According to DFT-r2SCAN, KNdP₄O₁₂ (P2₁, No. 4) has an electronic permittivity of 2.56, an ionic permittivity of 3.89, a refractive index of 1.60, a birefringence of 0.017, a reflectance below the gap of 0.053 and an electronic polarisability of 20.3 Å³ per formula unit. Measurements on it find a refractive index of 1.6 (monoclinic). At the DFT-HSE06 level, chalcopyrite BeSiN₂ shows an electronic permittivity of 4.24, a refractive index of 2.06, a birefringence of 0.007, a reflectance below the gap of 0.120 and an electronic polarisability of 4.13 Å³ per formula unit. At the DFT-HSE06 level, Al₂S₃ (Cmc2₁, No. 36) shows an electronic permittivity of 4.98, a refractive index of 2.23, a birefringence of 0.244, a reflectance below the gap of 0.145 and an electronic polarisability of 13.3 Å³ per formula unit. At the r²SCAN and r²SCAN+rVV10 level, SnTe (Pnma, No. 62) shows an electronic permittivity of 20.3, an ionic permittivity of 18.0, a refractive index of 4.50, a birefringence of 0.729, a reflectance below the gap of 0.405 and an electronic polarisability of 13.3 Å³ per formula unit. Measurements on SnTe (Fm-3m) find an electronic permittivity of 45 and a refractive index of 6.5. According to DFT-r2SCAN, BaTi₅O₁₁ (P2₁/c, No. 14) has an electronic permittivity of 5.41, an ionic permittivity of 43.9, a refractive index of 2.33, a birefringence of 0.071, a reflectance below the gap of 0.159 and an electronic polarisability of 28.6 Å³ per formula unit. According to r²SCAN and r²SCAN+rVV10, beta-TeO2 (Pbca) has an electronic permittivity of 4.54, an ionic permittivity of 8.85, a refractive index of 2.13, a birefringence of 0.381, a reflectance below the gap of 0.130 and an electronic polarisability of 5.92 Å³ per formula unit. Measurements on it find a refractive index of 2.18 (tellurite, orthorhombic, at 671 nm) and a size of the birefringence of 0.35 (tellurite, single crystal, at 671 nm). Measurements on TeO2 (alpha, tetragonal paratellurite, P41212) find an electronic permittivity of 5.38 (single crystal, along c, 300 K, FT-IR reflectance). At the DFT-r2SCAN level, La₂ScAlS₆ (P2₁/c, No. 14) shows an electronic permittivity of 7.08, an ionic permittivity of 14.7, a refractive index of 2.66, a birefringence of 0.046, a reflectance below the gap of 0.206 and an electronic polarisability of 34.8 Å³ per formula unit. At the DFT-r2SCAN level, Ruddlesden-Popper SrSm₂Al₂O₇ shows an electronic permittivity of 3.93, an ionic permittivity of 15.2, a refractive index of 1.98, a birefringence of 0.007, a reflectance below the gap of 0.109 and an electronic polarisability of 16.2 Å³ per formula unit. At the DFT-r2SCAN level, TiNb₂O₇ (Cm, No. 8) (remark: has imaginary modes) shows an electronic permittivity of 5.30, a refractive index of 2.30, a birefringence of 0.090, a reflectance below the gap of 0.155, an electronic polarisability of 18.8 Å³ per formula unit and a highest polar longitudinal frequency of 1037 cm-1. In experiments on TiNb2O7 (alloy, C2/m), the refractive index is 2.37 (at 589 nm, spectroscopic ellipsometry). According to DFT-r2SCAN, Ruddlesden–Popper K₂SrTa₂O₇ has an electronic permittivity of 3.84, an ionic permittivity of 39.0, a refractive index of 1.96, a birefringence of 0.111, a reflectance below the gap of 0.105 and an electronic polarisability of 20.0 Å³ per formula unit. At the DFT-HSE06 level, InAlSnF₆ (Cm, No. 8) shows an electronic permittivity of 2.98, a refractive index of 1.73, a birefringence of 0.068, a reflectance below the gap of 0.071 and an electronic polarisability of 12.8 Å³ per formula unit. At the DFT-HSE06 level, NH₄CdPO₄·H₂O (Pnma, No. 62) shows an electronic permittivity of 2.57, a refractive index of 1.60, a birefringence of 0.036, a reflectance below the gap of 0.054 and an electronic polarisability of 10.4 Å³ per formula unit. According to DFT-HSE06, Mg₃₀NiCoO₃₂ (P4/mmm, No. 123) has an electronic permittivity of 3.07, a refractive index of 1.75, a birefringence of 0.001, a reflectance below the gap of 0.075 and an electronic polarisability of 58.0 Å³ per formula unit. At the r²SCAN+U and HSE06 level, NiGaAlO₄ (Imma, No. 74) shows an electronic permittivity of 3.63, an ionic permittivity of 5.42, a refractive index of 1.90, a birefringence of 0.006, a reflectance below the gap of 0.097 and an electronic polarisability of 7.54 Å³ per formula unit. According to DFT-HSE06, CaCO₃-IIIb has an electronic permittivity of 2.64, a refractive index of 1.62, a birefringence of 0.173, a reflectance below the gap of 0.056 and an electronic polarisability of 4.92 Å³ per formula unit. In experiments on CaCO3 (R-3c), the electronic permittivity is 2.63 (in the basal plane, infrared reflectance). In experiments on CaCO3 (calcite), the refractive index is 1.658 (at 589 nm, one index of a birefringent crystal). In experiments on CaCO3 (calcite, R-3c), the size of the birefringence is 0.17 (single crystal, visible light). At the DFT-r2SCAN level, BaCa₂V₂O₈ (R-3, No. 148) shows an electronic permittivity of 3.69, an ionic permittivity of 9.27, a refractive index of 1.92, a birefringence of 0.016, a reflectance below the gap of 0.099 and an electronic polarisability of 20.0 Å³ per formula unit. At the DFT-r2SCAN level, Dy₃CuSnS₇ (P6₃, No. 173) shows an electronic permittivity of 7.14, an ionic permittivity of 8.19, a refractive index of 2.67, a birefringence of 0.017, a reflectance below the gap of 0.207 and an electronic polarisability of 40.9 Å³ per formula unit. At the r²SCAN+U and HSE06 level, CoCrO3 (R-3) shows an electronic permittivity of 6.20, an ionic permittivity of 3.49, a refractive index of 2.49, a birefringence of 0.051, a reflectance below the gap of 0.182 and an electronic polarisability of 6.90 Å³ per formula unit. According to DFT-r2SCAN, K₂Cu₂GeS₄ (P2/c, No. 13) has an electronic permittivity of 5.20, an ionic permittivity of 5.66, a refractive index of 2.28, a birefringence of 0.376, a reflectance below the gap of 0.152 and an electronic polarisability of 27.0 Å³ per formula unit. According to DFT-r2SCAN, Zr3Pd4Sb4 (I-42m) has an electronic permittivity of 17.1, an ionic permittivity of 2.89, a refractive index of 4.13, a birefringence of 0.025, a reflectance below the gap of 0.373 and an electronic polarisability of 50.7 Å³ per formula unit. At the DFT-r2SCAN level, cubic MgZrF₆ (remark: has imaginary modes) shows an electronic permittivity of 1.96, an ionic permittivity of 3.44, a refractive index of 1.40, a birefringence of 0.000, a reflectance below the gap of 0.028 and an electronic polarisability of 7.33 Å³ per formula unit. At the DFT-r2SCAN level, La2Ti2O7 (C2/m) shows an electronic permittivity of 3.86, an ionic permittivity of 8.55, a refractive index of 1.96, a birefringence of 0.046, a reflectance below the gap of 0.106 and an electronic polarisability of 21.1 Å³ per formula unit. At the DFT-HSE06 level, C₂H₉NO₆P₂ (P-1, No. 2) shows an electronic permittivity of 2.48, a refractive index of 1.57, a birefringence of 0.035, a reflectance below the gap of 0.050 and an electronic polarisability of 13.7 Å³ per formula unit. According to DFT-HSE06, Cu₂Mg(PO₄)₂ (P1, No. 1) has an electronic permittivity of 3.04, a refractive index of 1.74, a birefringence of 0.109, a reflectance below the gap of 0.074 and an electronic polarisability of 13.8 Å³ per formula unit.